Simulation summary

With DFT (LDA), we obtain for hexagonal AlB7Sb8 (P-6m2) (remark: doubtful: it includes the strain energy of another functional's geometry) a heat of formation of 0.9 eV/atom.

Calculations on B1 InN with rev-vdW-DF2 yield a Debye temperature (elastic) of 482.8 K. As measured, InN (wurtzite, P63mc) has a Debye temperature of 660 K (calorimetric, calorimetry).

With BLYP, we obtain for WC-type MoN (P-6m2) a DOS near EF (about ±0.2 eV) of 0.615 states/eV per atom and an avg. Fermi velocity vF of 5.616 10⁵ m/s.

With DFT-r2SCAN, we obtain for MnTe (P63/mmc) (+1% biaxial strain in the (0001) plane) a net spin moment of 0.0 μ_B/atom.

With DFT-PBEsol, we obtain for monoclinic Pd3Pt2RuSi3 (Pm) (-1.5% uniaxial deformation along [100]) a cell volume per atom of 14 Å3/atom.

Calculations on trigonal ordered HfS0.5Se1.5 (P3m1) with MACE-MPA-0+D3(BJ) (machine-learned potential) yield a single-crystal elastic constant C44 of 10.67 GPa.

With PET-OMat-S (machine-learned potential), we obtain for orthorhombic N2VW (Pmma) (remark: without LO-TO splitting) an ω_max(Γ) of 632 cm-1.

With DFT-PBE, we obtain for LuCoMnO4 (R3m) a heat of formation of -2.1 eV/atom.

Calculations on thorianite (O2Th) ((001)-plane biaxial strain: +2%) with DFT (LDA) yield a calculated bandgap of 4.2 eV. In experiments on unstrained O2Th (fluorite (cubic), Fm-3m), the band gap is 5.4 eV (single crystal, spectroscopic ellipsometry).

With revPBE, we obtain for monoclinic Au2LiPt (P2/m) a DOS near EF (about ±0.4 eV) of 0.365 states/eV per atom.

With DFT-PBEsol, we obtain for NbWO4 (Cmmm) a lattice parameter a of 6.982 Å, a lattice parameter b of 7.042 Å, a c of 2.766 Å, a crystal density of 8.322 g/cc and a mean nearest-neighbour distance of 1.992 Å.

With DFT (LDA), we obtain for MnCo2Au (Pmm2) (remark: doubtful: it includes the strain energy of another functional's geometry) a heat of formation of 0.3 eV/atom.